{"formula": "InCoIrSc", "sg": "F-43m, cubic", "xc": "rSCAN", "calculated band gap [eV]": 0.00}
{"formula": "GaTa", "sg": "Cmcm, orthorhombic", "xc": "HSE12", "calculated band gap [eV]": 0.00}
{"formula": "Ac4Se3STe2", "sg": "Cm, monoclinic", "case": "uniaxially strained by +1% along [010], zero transverse strain", "xc": "DD-RSH-CAM", "calculated band gap [eV]": 2.84}
{"formula": "Na3BrF2", "sg": "P-3m1, trigonal", "xc": "B1WC", "calculated band gap [eV]": 3.87}
{"formula": "Pb3Si5", "sg": "Pmm2", "xc": "HSE06", "calculated band gap [eV]": 0.00}
{"formula": "LiSr2CuAs2", "sg": "P-6m2", "xc": "TPSSh", "calculated band gap [eV]": 1.08}
{"formula": "CuPt-type In0.5Al0.5P", "xc": "Hartree-Fock", "calculated band gap [eV]": 7.43, "experimental value": "In0.5Al0.5P (alloy, F-43m): smallest direct gap 2.69 eV (film, 5 K)"}
{"formula": "CdCN2", "sg": "R-3m, rhombohedral", "xc": "HSE06", "calculated band gap [eV]": 3.63}
{"formula": "ordered Mg0.5Hg0.5Se", "sg": "I-42d, tetragonal", "xc": "r²SCAN", "calculated band gap [eV]": 1.21}
{"formula": "Na3TeF", "sg": "Pm-3m", "case": "at 4 GPa", "xc": "B1WC", "calculated band gap [eV]": 3.76}
{"formula": "Zn3LaAg2", "sg": "P6/mmm, hexagonal", "xc": "r2SCAN-L", "calculated band gap [eV]": 0.00}
{"formula": "Cd2Zn2S3Se", "sg": "Pm", "xc": "HISS+SOC", "calculated band gap [eV]": 2.79}
{"formula": "SnSrTe2", "sg": "Cm, monoclinic", "xc": "PBEsol", "calculated band gap [eV]": 0.60}
{"formula": "IrKRb2Br6", "sg": "Fm-3m, cubic", "xc": "PBE0-1/3", "calculated band gap [eV]": 4.58}
{"formula": "Cu8PtNi", "sg": "P4/m, tetragonal", "case": "(001) plane strained biaxially by +0.8%", "xc": "HSE06", "calculated band gap [eV]": 0.00}
{"formula": "PbHf3O8", "sg": "Immm, orthorhombic", "case": "(001) plane strained biaxially by -3%", "xc": "HSE06", "calculated band gap [eV]": 3.53}